Simulation summary

r2SCAN+D3(BJ) gives monoclinic ordered W0.5Mo0.5S0.75Te1.25 (Pm) a heat of formation of -0.46 eV per atom.

PBE gives a 2D slab of HfTe5 (under an in-plane biaxial strain of -1.5%) (remark: doubtful) a strain energy per atom of 5.320 meV/atom.

PBEsol gives Hf3Si3N8 (R3) (on the lattice of Hf3Ge3N8) a calculated smallest direct gap of 2.057 eV.

revPBE gives Ga6P4SbAs (Pm) a me* of 0.09 m_0.

LDA gives tetragonal InLi2Cl5 (I4/m) a calculated smallest direct gap of 2.776 eV.

PET-OMat-S (machine-learned potential) gives monoclinic ordered Ge1.5Si1.5N4 (C2) a heat of formation of -0.56 eV per atom.

PBE gives rhombohedral MgSiO3 (R3c) (+3% strain applied along the [0001] axis) an average transverse strain of -0.446 %.

rev-vdW-DF2 predicts that Ge3Sn2C3 (P3m1) has an average volume per atom of 16.4 Å^3/atom.

PET-OMAD-S (machine-learned potential) gives MgCdSSe (Pmm2) an average volume per atom of 25.3 Å^3/atom.

PBEsol gives trigonal Sb3Al3P5As (P3m1) a density of 3.722 g cm⁻³, a nearest-neighbor distance averaged over all atoms of 2.465 angstrom, an a-axis lattice constant of 3.857 angstrom, a lattice parameter c of 23.41 angstrom and a mean bond length between the Sb site and its 4 nearest neighbours of 2.782 angstrom.

PET-OMAD-S (machine-learned potential) gives hexagonal NbSiC2 (P63mc) (16 GPa) an average volume per atom of 11.4 Å^3/atom.

PBE gives hexagonal Nb2TaN3 (P-6m2) an average DOS within approximately ±0.2 eV of the Fermi level of 0.100 states/eV per atom.

r²SCAN gives monoclinic Al3Ga2N2As3 (Cm) an average DOS within approximately ±0.2 eV of the Fermi level of 0.025 states/eV per atom.

PBEsol gives orthorhombic Sn (Imma) an average volume per atom of 26.7 Å^3/atom. Experimentally, Sn (I41/amd) has a volume of 27.06 Å³/atom (298 K, diffraction).

PBEsol gives rhombohedral AlGa2LuO6 (R3) a directionally averaged hole effective mass (harmonic mean) of 1.986 m_0.

PBEsol predicts that rhombohedral ordered InGa0.5Al0.5Se3 (R3) (+1.5% strain applied along the [0001] axis) (remark: doubtful) has an average DOS within approximately ±0.2 eV of the Fermi level of 0.014 states/eV per atom.

PBEsol gives cubic PbCsBr3 (Pm-3m) (+3% [110] uniaxial strain, lateral dimensions fixed) a nearest-neighbor distance averaged over all atoms of 3.192 angstrom, a shortest Br nearest-neighbour distance of 2.931 angstrom and a longest Br–neighbour distance in the first coordination sphere of 2.976 angstrom.

PBE gives monoclinic ordered Ge0.5Si0.5O2 (P21/c) a me* of 0.33 m_0.

rSCAN gives orthorhombic MoNbGe2Si2 (F222) (-2.25% strain applied along the [100] axis) a calculated bandgap energy of 0.00 eV.

r²SCAN predicts that YBa2Cu3O7 (Pmmm) has an average volume per atom of 13.2 Å^3/atom. In experiments on YBa2Cu3O7 (Pmmm), the volume is 13.30 Å³/atom (diffraction).

PW91 gives tetragonal NbNa3O8 (I-42m) ((001) biaxial strain, ε = -2%) a calculated bandgap energy of 2.78 eV.

PBE+D3(BJ) predicts that monoclinic ordered BiSbSe1.5Te1.5 (Cm) (-1% strain applied along the [010] axis) (remark: doubtful: the gap is so narrow that the bands may be crossed or inverted) has a calculated bandgap energy of 0.14 eV.

RPBE gives GaAl2Sb3 (P3m1) an average volume per atom of 31.2 Å^3/atom.

PBEsol gives rhombohedral AgCoW4 (R-3m) a density of 15.69 g cm⁻³, a nearest-neighbor distance averaged over all atoms of 2.430 angstrom, an a-axis lattice constant of 4.510 angstrom, a lattice parameter c of 16.26 angstrom and a mean bond length between the Ag site and its 8 nearest neighbours of 2.805 angstrom.

PBE predicts that cubic TiO2 (Fd-3m) (-0.8% strain applied along the [001] axis) has a density of 1.789 g cm⁻³, a nearest-neighbor distance averaged over all atoms of 1.819 angstrom, a shortest O nearest-neighbour distance of 1.819 angstrom, a longest O–neighbour distance in the first coordination sphere of 1.819 angstrom and an average transverse strain of 0.347 %. Experiment gives unstrained TiO2 (rutile, P42/mnm) a density of 4.2 g/cm³ (293 K).

RPBE gives monoclinic Ti2Zr3HfN6 (Cm) ((001) biaxial strain, ε∥ = +1%, ε⊥ = 0) an average DOS within approximately ±0.4 eV of the Fermi level of 0.384 states/eV per atom.

LDA predicts that tetragonal LiNaTe (P4/nmm) has a Debye temperature derived from elastic moduli of 242.5 K.

PBE0@PBE predicts that tetragonal PbSi5N8 (I-4) has a calculated bandgap energy of 4.00 eV.

PBE gives rhombohedral FeLaO3 (R-3c) (FM ordering) an average DOS within approximately ±0.2 eV of the Fermi level of 0.476 states/eV per atom, a spin polarization near EF of -61.35 % and a maximum local spin moment of 2.938 μ_B. Measurements on FeLaO3 (orthorhombic perovskite, Pnma) find an ordered moment of 4.6 μB (for Fe).

MACE-MPA-0 (machine-learned potential) predicts that rhombohedral RuBiO3 (R3c) has a lowest optical phonon frequency at Γ (imaginary shown as negative) of 89.59 cm-1.

PET-OMat-S (machine-learned potential) gives tetragonal GaLiCs2Cl6 (P4/mmm) an average volume per atom of 28.6 Å^3/atom.

PBE predicts that W4Fe2B (Fd-3m) has a heat of formation of -0.02 eV per atom.